Calculated properties

DFT (PBEsol) run on smithsonite (ZnCO3), under 20 GPa finished: V/N = 8.3 Å^3/atom; vs observed: ZnCO3 (R-3c) at ambient pressure: volume 9.39 Å³/atom (diffraction)
DFT (PBEsol) run on rhombohedral W-Cr compound W4Cr (#166), (11-20) biaxial strain, ε = -1% finished: V/N = 14.8 Å^3/atom